Calculated properties

## Zr2Ti2CN3 (space group No. 166), +0.75% (0001) biaxial strain
DFT (r2SCAN) results
volume: 11 Å³/atom

## CaLaSn2O6 (space group No. 155)
DFT (PBE) results
volume: 14 Å³/atom

## cubic perovskite CaMoO3 (space group No. 221), pressure: 12 GPa
DFT (PBE) results
volume: 12 Å³/atom
experiment: CaMoO3 (Pnma) at ambient pressure: volume = 11.84 Å³/atom (diffraction)

## BaTiO3 (space group No. 221), in the PbTiO3 lattice
GW (G0W0 from PBEsol) results
theoretical band gap: 3.5 eV
experiment: unstrained BaTiO3 (Pm-3m): band gap = 3.41 eV (thermal gap from high-temperature equilibrium conductivity (above 600 C), conductivity minimum vs PO2)

## zinc-blende BeSe (space group F-43m)
DFT (PBE) results
lattice constant a: 5.173 Å
density: 4.221 g/cm³
mean distance to the nearest neighbour: 2.240 Å
experiment: a = 5.11 Å (zincblende), density = 4.315 g/cm³ (sphalerite)

## LiBaP (space group No. 189), +2.4% (0001) biaxial strain
DFT (PBEsol) results
remark: doubtful
static dielectric constant: 29

## Ta2TiVC4 (space group C2/m), -1.2% uniaxial strain along [010]
DFT (PBE) results
volume: 10 Å³/atom

## B20 CoSi
DFT (r2SCAN) results
lattice constant a: 4.383 Å
density: 6.864 g/cm³
mean distance to the nearest neighbour: 2.294 Å
shortest distance from Co to its first shell of neighbours: 2.294 Å
longest distance from Co to its first shell of neighbours: 2.696 Å
experiment: a = 4.438 Å (B20 (FeSi type)), density = 6.6 g/cm³ (cubic)